## Zn₃V₂O₈ (R3̄m, no. 166), -2% biaxial strain in the (0001) plane
optPBE-vdW results
theoretical smallest direct gap: 2.942 eV
experiment: unstrained Zn3V2O8 (Cmce): band gap = 2.96 eV (powder, UV-vis absorption edge with integrating sphere)